{"formula": "hexagonal Co1 Ru3", "sg": "P6₃/mmc, No. 194", "xc": "r²SCAN", "volume [Å³/atom]": 12.8}
{"formula": "tetragonal Au1 Ga2 Se4", "sg": "P4̄2m, No. 111", "xc": "r²SCAN+rVV10", "volume [Å³/atom]": 24.5}
{"formula": "CdTcCl6", "sg": "P-31m", "xc": "r²SCAN+rVV10", "volume [Å³/atom]": 26.3}
{"formula": "triclinic Li2 O6 Ti1 V2", "sg": "P1̄, No. 2", "xc": "r²SCAN+U", "volume [Å³/atom]": 9.9}
{"formula": "orthorhombic Cr4 Ge5 Sc2", "sg": "Ibam, No. 72", "xc": "r²SCAN", "volume [Å³/atom]": 15.9}
{"formula": "CaAuP", "sg": "Pnma", "xc": "r²SCAN", "volume [Å³/atom]": 22.9, "observed": "CaAuP (P63/mmc): volume 20.47 Å³/atom (diffraction)"}
{"formula": "PuTiO5", "sg": "C2/m", "xc": "r²SCAN+U", "volume [Å³/atom]": 12.9}
{"formula": "orthorhombic Co1 Ni1 W1", "sg": "Imm2, No. 44", "xc": "r²SCAN", "volume [Å³/atom]": 12.3}
{"formula": "rhombohedral Hg5 Se1 Te4", "sg": "R3m, No. 160", "xc": "r²SCAN+rVV10", "volume [Å³/atom]": 33.6}
{"formula": "monoclinic Mn2 Na2 Te6 Ti1", "sg": "C2/m, No. 12", "xc": "r²SCAN+rVV10", "volume [Å³/atom]": 28.2}
{"formula": "orthorhombic Ca1 Ga4 Ru1", "sg": "Pmma, No. 51", "xc": "r²SCAN", "volume [Å³/atom]": 18.3}
{"formula": "L21 Co₂TaGa", "xc": "r²SCAN", "volume [Å³/atom]": 12.9, "observed": "volume 12.99 Å³/atom (diffraction)"}
{"formula": "monoclinic As4 Ni2 Pd2 Ti2 Zr1", "sg": "Pm, No. 6", "xc": "r²SCAN", "volume [Å³/atom]": 16.2}
{"formula": "monoclinic N4 Sc1 U1 Zr2", "sg": "P2/m, No. 10", "xc": "r²SCAN", "volume [Å³/atom]": 12.5}
{"formula": "Tl3Ca2OsO6", "sg": "C2/m", "xc": "r²SCAN", "volume [Å³/atom]": 15.6}
{"formula": "Fe6Ga", "sg": "R-3m", "xc": "r²SCAN", "volume [Å³/atom]": 11.9}
{"formula": "triclinic Ac2 Cu1 Ir1 O8", "sg": "P1̄, No. 2", "xc": "r²SCAN", "volume [Å³/atom]": 16.1}
{"formula": "trigonal Dy1 Li3 P2", "sg": "P3̄m1, No. 164", "xc": "r²SCAN", "volume [Å³/atom]": 16.0}
{"formula": "Mg3Rh3Si8", "sg": "F-43m", "xc": "r²SCAN", "volume [Å³/atom]": 16.1}
{"formula": "tetragonal Al2 Co3 Zr1", "sg": "P4/mmm, No. 123", "xc": "r²SCAN", "volume [Å³/atom]": 13.2}
{"formula": "hexagonal Au3 Mg5", "sg": "P6₃/mcm, No. 193", "xc": "r²SCAN", "volume [Å³/atom]": 19.2}
{"formula": "La7Ru2Ag2", "sg": "Imm2", "xc": "r²SCAN", "volume [Å³/atom]": 29.6}
{"formula": "monoclinic Mg9 Y1 Zn3", "sg": "C2/m, No. 12", "xc": "r²SCAN", "volume [Å³/atom]": 20.6}
{"formula": "orthorhombic Al4 Ir1 Rh1 Sr2", "sg": "Amm2, No. 38", "xc": "r²SCAN", "volume [Å³/atom]": 22.1}
{"formula": "orthorhombic Ba2 Co1 F6", "sg": "Cmce, No. 64", "xc": "r²SCAN+U", "volume [Å³/atom]": 16.8}
{"formula": "tetragonal Ag2 Ca1 Zn4", "sg": "I4/mmm, No. 139", "xc": "r²SCAN", "volume [Å³/atom]": 17.4}
{"formula": "FeRhPt6", "sg": "P4/mmm", "xc": "r²SCAN", "volume [Å³/atom]": 14.8}
{"formula": "orthorhombic Ca1 Ni5 Sn1", "sg": "Pnma, No. 62", "xc": "r²SCAN", "volume [Å³/atom]": 14.1}
{"formula": "orthorhombic Ba1 Ca1 Cu1 Ge2 Si1", "sg": "Fmmm, No. 69", "xc": "r²SCAN", "volume [Å³/atom]": 23.8}
{"formula": "monoclinic O2 S2 Tl2 U1", "sg": "C2/m, No. 12", "xc": "r²SCAN+rVV10", "volume [Å³/atom]": 23.0}
{"formula": "CsBiGeCl6", "sg": "P312", "xc": "r²SCAN+rVV10", "volume [Å³/atom]": 35.4}
{"formula": "monoclinic Au6 Mg1 Sc1", "sg": "C2/m, No. 12", "xc": "r²SCAN", "volume [Å³/atom]": 17.6}